At the HSE06 hybrid DFT level, ordered PtSe0.5S0.5 [Fmmm] shows a theoretical band gap E_g of 1.42 eV.
At the DFT (PBEsol) level, Zn2MgSrGe2 [P-3m1] shows a bulk modulus of 56 GPa.
At the PET-MAD-S 1.6+D3(BJ) (machine-learned potential) level, ordered Zn0.2Hg0.8S0.2Se0.2Te0.6 [Cm] (using the CdHg4SSeTe3 cell parameters) shows a lowest zone-centre optic mode frequency (negative when imaginary) of 16.13 cm⁻¹.
According to PET-MAD-S 1.6 (machine-learned potential), BiK2LiI6 [R3] has a single-crystal elastic constant C11 of 16.52 GPa, a single-crystal elastic constant C12 of 10.62 GPa, a single-crystal elastic constant C13 of 3.52 GPa, a single-crystal elastic constant C33 of 8.79 GPa and a single-crystal elastic constant C44 of 1.86 GPa.
At the LDA (VWN) level, ordered Hf0.5Zr1.5Au [P4mm] shows a theoretical band gap E_g of 0.00 eV.
In the lab, Sn (white tin (tetragonal), I41/amd) shows a density of 7.31 g/cm³. According to r2SCAN meta-GGA, hexagonal diamond tin [P63/mmc] has a cell parameter a of 4.629 Å, a c of 7.624 Å, a mass density of 5.574 g/cm3 and an average distance from each atom to its closest neighbor of 2.839 Å.
Measurements on WS2 (R3m) find a volume of 17.74 Å³/atom (diffraction). At the r²SCAN+rVV10 level, 3R-tungsten disulphide [R3m] shows a V/N of 18.1 Å^3/atom.
At the PET-OMat-S (machine-learned potential) level, Lu6TeS12 [R-3] (using the Sc6TeS12 cell parameters) (remark: without LO-TO splitting) shows a highest Γ-point phonon frequency of 358 cm⁻¹.